Calculated properties

[revPBE] calcium manganese silicide CaMnSi [P4/nmm], under uniaxial strain of +1.5% in the [001] direction: N(E) within ~0.2 eV of EF = 0.656 states/eV per atom, spin polarization around the Fermi energy = -32.15 %, largest local spin magnetic moment μ_spin = 2.484 μB; vs observed: unstrained CaMnSi (P4/nmm): ordered moment = 2.84 μB (powder, for Mn, neutron diffraction)
[rSCAN] LiNiP [P4/nmm]: N(E) within ~0.2 eV of EF = 0.669 states/eV per atom
[PBE] HfZrTiSe6 [P3m1] (remark: doubtful): N(E) within ~0.2 eV of EF = 0.452 states/eV per atom
[r2SCAN] nickel indium sulfide Ni₃In₂S₂ [R3̄m], under uniaxial strain of +1.5% in the [0001] direction: N(E) within ~0.2 eV of EF = 0.439 states/eV per atom
[rev-vdW-DF2] W-Mo compound W₅Mo₂ [Fmmm], under uniaxial strain of +3.6% in the [010] direction: N(E) within ~0.2 eV of EF = 0.551 states/eV per atom
[PBE] rutile VO₂ [P4₂/mnm]: N(E) within ~0.2 eV of EF = 0.467 states/eV per atom, spin polarization around the Fermi energy = 96.80 %, largest local spin magnetic moment μ_spin = 1.019 μB
[PBEsol] tantalum arsenide TaAs [P6₃mc]: N(E) within ~0.2 eV of EF = 1.093 states/eV per atom, average Fermi velocity = 4.391 10⁵ m/s, ΔE relative to I41md = 761.8 meV per atom
[LDA] CoNiSi4 [R-3m], +0.75% uniaxial strain along [0001]: N(E) within ~0.2 eV of EF = 0.177 states/eV per atom, energy difference ΔE with respect to the unstrained lattice = 0.596 meV per atom, σ (uniaxial, tension positive) = 2.150 GPa
[PBE] PtSTe [Cm]: N(E) within ~0.2 eV of EF = 0.541 states/eV per atom
[r2SCAN] NaCl-type InAs, +0.8% equibiaxial strain in (111): N(E) within ~0.2 eV of EF = 0.544 states/eV per atom, average Fermi velocity = 7.922 10⁵ m/s, energy difference ΔE with respect to the unstrained lattice = 1.024 meV per atom, mean biaxial stress (tension positive) = 0.823 GPa
[MS2] WMoN2 [Imm2], +1.6% biaxial strain in the (010) plane: N(E) within ~0.2 eV of EF = 0.402 states/eV per atom
[PBE+D3(BJ)] barium boride Ba₃B [P6₃/mcm], fixed Ba₃C cell: N(E) within ~0.2 eV of EF = 1.457 states/eV per atom
[PBEsol] TiGeSi [C2/c], +1.6% biaxial strain in the (001) plane, other dimensions held: N(E) within ~0.2 eV of EF = 0.361 states/eV per atom, energy difference ΔE with respect to the unstrained lattice = 6.359 meV per atom, mean biaxial stress (tension positive) = 4.786 GPa
[RPBE] SnGeCO [P3m1] (remark: doubtful): N(E) within ~0.2 eV of EF = 0.067 states/eV per atom
[PBEsol] lanthanum vanadium oxide LaVO₃ [R3̄c]: N(E) within ~0.2 eV of EF = 0.561 states/eV per atom, spin polarization around the Fermi energy = 96.37 %, largest local spin magnetic moment μ_spin = 1.669 μB; vs observed: LaVO3 (phase not stated): ordered moment = 1.31 μB (for V, 4.2 K)
[AM05] CaCu5-type LaCu₅: N(E) within ~0.2 eV of EF = 0.662 states/eV per atom